formula	symmetry	lab value	functional	bulk modulus [GPa]
InAlS3	P6_1	-	r2SCAN	32
HfNiPtBe3	P2_13	-	PBEsol	192
Na4MgAlAs3	P2_1/c	-	r2SCAN	40
CoTaO4	I4_1md	-	r²SCAN+U	226
GeSi2S6	Fdd2	-	r²SCAN+rVV10	25
Ca2CuNi2V3O12	P2_1/c	-	r²SCAN+U	101
Li4Mg4Pt3AuIn4	P-43m	-	PBEsol	88
W15Te6Se10S14	P-6	-	r²SCAN+rVV10	49
LaSn3	Cmcm	LaSn3 (Pm-3m): bulk modulus = 51.5 GPa (295 K, from elastic constants of the neutron phonon dispersion)	LDA	64
wurtzite indium nitride	-	bulk modulus = 140 GPa (wurtzite, 300 K, adiabatic, derived from measured elastic constants)	r²SCAN+rVV10	144
yttrium oxyfluoride	P2_1/m	-	r2SCAN	90
Na2Sn2O3	I2_13	-	r²SCAN+rVV10	37